NbTi [#65] was studied in r2SCAN meta-GGA, where its density of states N(E) averaged over approximately EF ± 0.2 eV equals 1.608 states/eV per atom, its average vF equals 3.665 10⁵ m/s, its ħω_p (directional average) equals 6.486 eV and its bulk resistivity × MFP, directional mean equals 5.202 10⁻¹⁶ Ω m².

Within DFT-LDA, ReRhCoSi [#216] (keeping the MnRhCoSi lattice) is found to have a density of states N(E) averaged over approximately EF ± 0.2 eV of 1.367 states/eV per atom, an average vF of 2.226 10⁵ m/s, a spin polarization P close to the Fermi level of -36.96 % and a maximum local spin moment of 0.867 μ_B.

Within HSE06 hybrid DFT, CuRh3Al4 [#47] is found to have a density of states N(E) averaged over approximately EF ± 0.2 eV of 0.318 states/eV per atom, a shear modulus (VRH average) of 67.15 GPa, a VRH Young's modulus of 180.1 GPa, a ν (Hill average) of 0.341, a polycrystalline longitudinal sound velocity of 6.056 km s⁻¹ and a transverse sound velocity vt of the polycrystalline aggregate of 2.977 km s⁻¹.

titanium ditelluride [#160] was studied in rVV10, where its density of states N(E) averaged over approximately EF ± 0.2 eV equals 0.741 states/eV per atom and its average vF equals 1.935 10⁵ m/s.

Within SCAN, WRh7 [#225] is found to have a density of states N(E) averaged over approximately EF ± 0.2 eV of 0.818 states/eV per atom.

V3B4 [Immm] (on the lattice of Mo3B4) was studied in MVS, where its density of states N(E) averaged over approximately EF ± 0.2 eV equals 0.471 states/eV per atom.

Within r2SCAN+SOC, L10 iron platinum [#123] (uniaxially strained by +3% along [100]) is found to have a density of states N(E) averaged over approximately EF ± 0.2 eV of 0.667 states/eV per atom, a maximum local spin moment of 3.275 μ_B and a maximum absolute site-resolved orbital moment m_orb of 0.065 μ_B. Experiment gives FePt (P4/mmm) an ordered moment of 2.8 μB (for Fe, by neutron diffraction, on a bulk sample).

TiPt2S2Se4 [#156] ((0001)-plane biaxial strain: -1%) was studied in DFT-LDA, where its density of states N(E) averaged over approximately EF ± 0.2 eV equals 0.277 states/eV per atom, its strain energy per atom equals 2.043 meV atom⁻¹ and its average in-plane stress (tensile positive) equals -1.773 GPa.

Within r2SCAN-L, Ti2SiSb3 [#115] is found to have a density of states N(E) averaged over approximately EF ± 0.2 eV of 0.379 states/eV per atom.

Zr3S5Te [#156] was studied in BEEF-vdW, where its density of states N(E) averaged over approximately EF ± 0.2 eV equals 0.244 states/eV per atom.

Au3Ag2In [P-6m2] was studied in HSE06 hybrid DFT, where its density of states N(E) averaged over approximately EF ± 0.2 eV equals 0.237 states/eV per atom.

L21 YPd2Sn (at 5 gigapascals) was studied in HSE06 hybrid DFT, where its density of states N(E) averaged over approximately EF ± 0.2 eV equals 0.396 states/eV per atom and its average vF equals 6.331 10⁵ m/s.

TiFeNiAl [F-43m] (+4.5% biaxial strain in the (001) plane, other dimensions held) was studied in r2SCAN meta-GGA (remark: doubtful), where its density of states N(E) averaged over approximately EF ± 0.2 eV equals 0.469 states/eV per atom, its average vF equals 3.244 10⁵ m/s, its spin polarization P close to the Fermi level equals 38.41 %, its maximum local spin moment equals 1.518 μ_B, its strain energy per atom equals 54.28 meV atom⁻¹ and its average in-plane stress (tensile positive) equals 13.92 GPa.

Within HSE06 hybrid DFT, Ti3Cu2 [#139] is found to have a density of states N(E) averaged over approximately EF ± 0.2 eV of 0.770 states/eV per atom.

Within vdW-DF-cx, PdNi3Si4 [Amm2] (+1% biaxial strain in the (100) plane) is found to have a density of states N(E) averaged over approximately EF ± 0.2 eV of 0.284 states/eV per atom.

Within rev-vdW-DF2, K6Hg3O [#12] is found to have a density of states N(E) averaged over approximately EF ± 0.2 eV of 0.522 states/eV per atom.